formula & space group & case & functional & result & measured \\
\hline
anti-CdI2-type dititanium oxide & P$\bar{3}$m1 & -3% uniaxial strain along [1-100] & r²SCAN & lattice parameter along the a axis 2.897 angstrom; c-axis length 4.856 angstrom; calculated density 5.159 g cm⁻³; average nearest-neighbor distance 2.117 angstrom; min. O–1NN distance 2.117 angstrom; longest O bond length in the first coordination shell 2.153 angstrom & unstrained Ti2O (anti-CdI2 type, P-3m1): a = 2.96 Å (298 K); unstrained Ti2O (hexagonal, P-3m1): density = 5 g/cm³ (X-ray density) \\
YNiIn & P-62m & - & r²SCAN & lattice parameter along the a axis 7.435 angstrom; c-axis length 3.766 angstrom; calculated density 7.252 g cm⁻³; average nearest-neighbor distance 2.788 angstrom; min. Y–1NN distance 2.930 angstrom; longest Y bond length in the first coordination shell 3.269 angstrom & a = 7.486, c = 3.784 Å (Fe2P type) \\
Ta-Ru-Al compound TaRu$_2$Al$_5$ & I4/mmm & at 6 GPa & r²SCAN & lattice parameter along the a axis 4.080 angstrom; c-axis length 13.73 angstrom; calculated density 7.526 g cm⁻³; average nearest-neighbor distance 2.540 angstrom; mean Ru-site bond distance (CN = 12) 2.643 angstrom & - \\
V$_2$Se$_3$ (vanadium selenide) & C2/m & -1.6% uniaxial strain along [010] & r2SCAN+D3(BJ) & lattice parameter along the a axis 13.06 angstrom; b-axis length 3.145 angstrom; c-axis length 11.40 angstrom; calculated density 5.868 g cm⁻³; average nearest-neighbor distance 2.454 angstrom; min. Se–1NN distance 2.417 angstrom & - \\
σ-Ta$_2$Al & - & +2.4% biaxial strain in the (110) plane & r²SCAN & lattice parameter along the a axis 9.945 angstrom; c-axis length 5.320 angstrom; calculated density 12.28 g cm⁻³; average nearest-neighbor distance 2.687 angstrom; min. Ta–1NN distance 2.642 angstrom; longest Ta bond length in the first coordination shell 3.402 angstrom & unstrained Ta2Al (Nb2Al type, P42/mnm): a = 9.828, c = 5.232 Å; unstrained Ta2Al (P42/mnm): density = 12.774 g/cm³ (X-ray) \\
Sr-La-Pd compound SrLa$_2$Pd$_9$ & R$\bar{3}$m & at 4 GPa & r²SCAN & lattice parameter along the a axis 5.393 angstrom; c-axis length 26.78 angstrom; calculated density 9.773 g cm⁻³; average nearest-neighbor distance 2.785 angstrom; min. Sr–1NN distance 3.114 angstrom; longest Sr bond length in the first coordination shell 3.681 angstrom & - \\
pentacopper silicide & C2/m & - & r²SCAN & lattice parameter along the a axis 8.006 angstrom; b-axis length 3.663 angstrom; c-axis length 5.032 angstrom; calculated density 8.264 g cm⁻³; average nearest-neighbor distance 2.484 angstrom; angle β between the conventional lattice vectors a and c 109.7 deg & Cu5Si (γ, β-Mn type, P4132): density = 7.94 g/cm³ \\
Zr-V-Mo-Ir compound Zr$_4$VMo$_5$Ir$_2$ & Amm2 & - & r²SCAN & lattice parameter along the a axis 8.987 angstrom; b-axis length 5.217 angstrom; c-axis length 8.986 angstrom; calculated density 10.09 g cm⁻³; average nearest-neighbor distance 2.712 angstrom; min. Zr–1NN distance 2.991 angstrom & - \\
triclinic bismuth niobate & - & - & r²SCAN & lattice parameter along the a axis 5.549 angstrom; b-axis length 7.655 angstrom; c-axis length 7.940 angstrom; calculated density 7.384 g cm⁻³; average nearest-neighbor distance 1.979 angstrom; min. O–1NN distance 1.845 angstrom & a = 7.61, b = 5.536, c = 7.919 Å (powder X-ray diffraction, on the paper's own axes); BiNbO4 (phase not stated): density = 7.297 g/cm³ (from XRD lattice parameters) \\
AgBiS2 & R-3m & - & r²SCAN & lattice parameter along the a axis 4.026 angstrom; c-axis length 19.00 angstrom; calculated density 7.117 g cm⁻³; average nearest-neighbor distance 2.799 angstrom & a = 4.07, c = 19.06 Å (β, matildite); AgBiS2 (matildite, P-3m1): density = 6.9 g/cm³ (specific gravity of mineral) \\
C5H4Br2OS2 & C2/c & at 2 GPa & r2SCAN+D3(BJ) & lattice parameter along the a axis 14.44 angstrom; b-axis length 7.714 angstrom; c-axis length 6.915 angstrom; calculated density 2.719 g cm⁻³; average nearest-neighbor distance 1.362 angstrom; min. S–1NN distance 1.731 angstrom & C5H4Br2OS2 (C2/c): a = 14.903, b = 7.88, c = 7.401 Å (single crystal, 100 K, single-crystal diffraction, on the paper's own axes) \\
Ca$_3$CuN$_2$O & P4/mmm & - & r²SCAN & lattice parameter along the a axis 3.492 angstrom; c-axis length 8.530 angstrom; calculated density 3.637 g cm⁻³; average nearest-neighbor distance 2.121 angstrom; min. Ca–1NN distance 2.332 angstrom; longest Ca bond length in the first coordination shell 2.473 angstrom & - \\